ordered InTe0.125S0.25Se0.625 in P3m1, neutral missing Se atom (site 5 of 5), pure-element reservoirs, 48-atom supercell by HSE06+D3(BJ) (remark: doubtful: it includes the strain energy of another functional's geometry) => formation energy 2.88 eV
BaZn2 in Imma, Sr-for-Ba substitution, on 1 of 8 sublattice sites by r2SCAN meta-GGA => substitution energy E_sub -0.05 eV
ordered In0.125Al0.875P0.5As0.5 in Pm, neutral Al self-interstitial, 32-atom simulation cell by r2SCAN meta-GGA => calculated widest band gap in the vicinity of the Fermi level 0.375 eV, calculated HOMO-LUMO energy gap ΔEHL 0.000 eV
ScZrSnC in P-6m2, neutral Sn self-interstitial, pure-element reservoirs, 32-atom supercell by AM05 (remark: doubtful: it includes the strain energy of another functional's geometry) => formation energy 3.49 eV
LiH2N, neutral missing H atom in a sheet, pure-element reservoirs, 48-atom supercell by LAK (remark: doubtful: it includes the strain energy of another functional's geometry) => formation energy 2.31 eV
(001) NaO2Cl surface in C2/c, thickness t = 11.4 Å by HISS (remark: doubtful: it includes the strain energy of another functional's geometry) => surface energy σ 0.16 J/m^2
Ni2VPO7 in Cm, Pd-for-Ni substitution, on 1 of 6 sublattice sites by r2SCAN+rVV10 => largest atomic spin magnetic moment 1.702 μ_B
BaH5O3Br in P4/nmm by r2SCAN+D3(BJ) => cell length a 4.556 Å, unit cell dimension c 11.66 Å [experimental value: a = 4.557, c = 11.718 Å (diffraction)]